According to LDA (VWN), C14 ZrFe2 (P6_3/mmc) (at a pressure of 4.5 GPa) has an electronic DOS in a window of about ±0.4 eV centered on the Fermi energy of 1.159 states/eV per atom, a spin polarization P close to the Fermi level of -9.03 % and a maximum site-projected spin moment of 1.565 μB. As measured, ZrFe2 (Fd-3m) has an ordered moment of 2.11 μB (for Fe, leaving out a diffuse negative magnetisation, at 4.2 K, by polarised neutron diffraction, on a single crystal).